Computed values

At the an optimally tuned hybrid (PBE-based, with a spin-orbit correction) level, CsBC2F8 in P21/m shows a calculated E_g,dir − E_g,fund (OT hybrid functional) of 0.13 eV.
According to r²SCAN, TiIrZn in P63/mmc (remark: the magnetic order is undecided) has a largest atomic magnetic moment of 0.28 μ_B, a net magnetization of 0.09 T, an absolute spin polarisation at the Fermi level of 12 % and a lowest energy among non-FM spin configurations, referenced to FM of 2 meV per magnetic atom.
At the r²SCAN level, a (101) slab of Sc2Ir5B3 in P4/mbm (remark: perhaps lowered by a distortion) shows a surface energy γ of 1.97 J/m^2.
According to r2SCAN+rVV10, Hg4MnTe4Se in I-4 has a net spin moment of 0.00 μ_B/atom.
According to r2SCAN+rVV10, a (211) slab of zinc thioaluminate (ZnAl2S4) in I-4 has a surface energy γ of 0.89 J/m^2.
According to HSE06, BeZnGe2As4 in I-42m has a net spin moment of 0.00 μ_B/atom.
According to r²SCAN, Zr5MnSb2 in I4/mcm has a mean E_vac for a set of vacancies of 1.63 eV.
At the LDA level, Y2B3C2 in Cmmm shows a V/N of 11.5 Å³/atom. As measured, it has a volume of 12.16 Å³/atom (diffraction).
At the r²SCAN level, Bi5Ga2O12 in C2/m shows a crystal density of 8.91 g/cm³, a signed distance to the hull of all other phases (positive above) of 61 meV/atom, a cohesive energy per atom of 4.05 eV per atom and a N(E_F) of 0.33 per eV per atom.
At the r²SCAN level, Zr6FeSn2 in P-62m shows a formation energy from the elements of -0.38 eV per atom.
According to r²SCAN, RbBiTe2 in R-3m has a formation energy from the elements of -0.73 eV per atom.
According to G0W0 from r2SCAN, nitronium hexafluoroarsenate ((NO2)AsF6) in C2/m (start: r²SCAN) has a minimum direct band gap E_g (G0W0 on r2SCAN) of 9.64 eV and a lowest direct bandgap relative to the fundamental bandgap (one-shot GW from r2SCAN) of 0.05 eV.
At the r2SCAN+rVV10 level, NaAg8Al4 in I4/mmm shows a V/N of 17.3 Å³/atom.
According to r²SCAN, a (11-2) slab of AuIn3O6 in C2/m (remark: may be polar) has a surface energy γ of 0.52 J/m^2.
At the BEEF-vdW, on RPBE's structures level, a (121) slab of Ni4Si in I4/m shows an E_ads(H) from BEEF-vdW of -0.52 eV, an E_ads(S) from BEEF-vdW of -1.87 eV and a BEEF-vdW adsorption energy of H relative to that of S of 1.35 eV.
According to r2SCAN+rVV10, AgSbSe in Pnma has a bulk modulus K of 46 GPa.
At the r2SCAN+rVV10 level, Cu3HgTe2 in C2/m shows a V/N of 22.4 Å³/atom.
According to r2SCAN+rVV10, Rb2KAlP2 in Ibam has a V/N of 29.7 Å³/atom.
According to r²SCAN, the chlorine interstitial (Cl_i) in Hf5ZrN5 in C2/m (remark: with one N atom pushed out of its site) has a relaxation volume of one Cl interstitial of 12.1 Å3.
At the r2SCAN+rVV10 level, NbIBr3 in Immm shows a net spin moment of 0.00 μ_B/atom.
According to r²SCAN, ZrPd2 in I4/mmm has a crystal density of 9.80 g/cm³, a signed distance to the hull of all other phases (positive above) of 12 meV/atom, a cohesive energy per atom of 5.42 eV per atom and a N(E_F) of 0.58 per eV per atom.
At the r²SCAN level, Mo2As3P in Cm shows a V/N of 16.3 Å³/atom.
At the r2SCAN+rVV10 level, iron disilicide (FeSi2) in Cmce shows a formation energy from the elements of -0.30 eV per atom. Experiment gives it a formation enthalpy of -81.6 kJ/mol (298 K).
At the r²SCAN level, Hf4CN in I41md shows an elastic shear modulus of 104 GPa and an E of 265 GPa.